DFT results

compound & space group & method & remark & theoretical band gap [eV] & experimental value \\
\hline
Sr4Zr3TiO12 & P-1 & HSE06 & - & 4.27 & - \\
Er4Sb3Se & R-3m & r2SCAN+rVV10 & 4f levels left out & 0.00 & - \\
Ba2BiSbO6 & R-3 & HSE06 & - & 2.88 & - \\
LuTa3O9 & P21/m & HSE06 & - & 4.11 & - \\
Hg4SiS6 & Cc & r2SCAN+rVV10 & - & 0.69 & - \\
In2SeS2 & Cc & DD-r2SCANH with spin-orbit coupling & - & 2.59 & - \\
Ag16TiSi7S24 & P1 & DD-r2SCANH with spin-orbit coupling & - & 2.64 & - \\
osarsite (OsAsS) & - & HSE06 & - & 1.91 & band gap = 1.3 eV (powder, 300 K, optical) \\
KBiTe2 & R-3m & HSE06 & - & 1.65 & - \\
tetragonal double perovskite Sr2GaSbO6 & - & HSEsol & - & 3.54 & band gap = 3.83 eV (B-site ordered tetragonal double perovskite, powder, 300 K, diffuse reflectance) \\
Pb4(CO3)I6·H2O & P21/m & HSE06 & - & 2.86 & - \\
Zn3Se2S & Cc & HSE06 & - & 2.68 & - \\
Sr7MnRh8Te8O48 & C2 & HSE06 & - & 1.80 & - \\
Ti6CN2 & P42/mnm & HSE06 & - & 0.00 & - \\
Ag7CuB24O40 & P1 & an optimally tuned hybrid with spin-orbit coupling & - & 4.64 & - \\
SrTaO2N & P4/mmm & HSE06 & - & 1.62 & SrTaO2N (perovskite, I4/mcm): band gap = 2.2 eV \\